First-principles data

zinc sulfide in P6<sub>3</sub>mc, No. 186 by PBEsol => computed band gap 2.10 eV [observed: ZnS (phase not stated): band gap = 3.67 eV (direct)]
C2N4O4S3 in C2/c, -2% biaxial strain in the (001) plane by LDA => computed band gap 1.75 eV
Ta<sub>4</sub>RhNi in I422, No. 97, in the Ta<sub>4</sub>RhSn lattice by HSE12s => computed band gap 0.00 eV
La<sub>2</sub>AlLuO<sub>6</sub> in Pm, No. 6, ε_[001] = -1%, uniaxial by HSE06@PBE => computed band gap 5.00 eV
AuZn<sub>5</sub> in P2<sub>1</sub>/m, No. 11, biaxially strained by -1.5% in the (010) plane by r2SCAN => computed band gap 0.00 eV
L1₁-ordered PtCu by rSCAN => computed band gap 0.00 eV
Cs<sub>3</sub>RbSe<sub>2</sub> in Ibam, No. 72 by TASK => computed band gap 4.25 eV
MoCr<sub>3</sub>Al<sub>2</sub>C<sub>2</sub> in P3m1, No. 156 by vdW-DF-C09 => computed band gap 0.00 eV
TiMn<sub>2</sub>Te<sub>6</sub> in C2/m, No. 12 by rev-vdW-DF2 => computed band gap 0.00 eV
Ga<sub>4</sub>As<sub>3</sub>Bi in P-43m, No. 215 by r2SCAN => computed band gap 0.00 eV
Cd<sub>2</sub>Zn<sub>2</sub>Se<sub>3</sub>Te in C2, No. 5, biaxially strained by -0.5% in the (001) plane by PBEsol => computed band gap 0.73 eV
Li<sub>3</sub>AgH<sub>4</sub>Se<sub>4</sub> in P2, No. 3 by DD-r²SCANH => computed band gap 4.35 eV
Mg3Y3Au2Cu in P-62m, -1.2% biaxial strain in the (11-20) plane by PBEsol => computed band gap 0.00 eV
CsSe3 in P-1, +0.8% uniaxial strain along [001] by PBE0 => computed band gap 2.47 eV
In<sub>2</sub>Te<sub>2</sub>S<sub>3</sub> in C2/m, No. 12 by HSE06+D3 => computed band gap 1.05 eV
CeCdPO in R-3m, No. 166 by PBEsol => computed band gap 0.00 eV
Cs<sub>2</sub>OsCl<sub>2</sub>Br<sub>4</sub> in I4/mmm, No. 139 by HSE06 => computed band gap 1.34 eV
TiRu in Imma, No. 74 by BEEF-vdW => computed band gap 0.00 eV [observed: TiRu (B2, Pm-3m): band gap = 0 eV (a metal, no gap)]
CuMnO<sub>2</sub> in P-1, No. 2, ε_[100] = +1%, uniaxial by HSE06 => computed band gap 2.00 eV
Mg8TiSi3S16 in Pm by evGW0@r²SCAN => computed band gap 4.45 eV
CaGa<sub>2</sub>Se<sub>2</sub>Te<sub>2</sub> in Cccm, No. 66 by HSE06 => computed band gap 1.76 eV
Y<sub>2</sub>Ga<sub>2</sub>Si<sub>2</sub>N in I4/mmm, No. 139 by PBEsol => computed band gap 0.00 eV
cesium titanium iodide in Fm-3m, No. 225 by r²SCAN+D3(BJ)-ATM => computed band gap 1.06 eV [observed: optical gap = 1.02 eV (powder, indirect optical onset)]
Ge<sub>2</sub>Sn<sub>3</sub>ZnO<sub>6</sub> in P4mm, No. 99, P = 0.5 GPa by HSE06 => computed band gap 1.22 eV